alpha-PbO [P4/nmm] by r²SCAN+rVV10 => volume 19.8 Å³/atom; vs measured: volume = 19.67 Å³/atom (182 K, diffraction)
EuVNiAs2 [I-4m2] by PBEsol => transverse sound velocity vt of the polycrystalline aggregate 2.226 km s⁻¹, ΘD (elastic) 283.8 K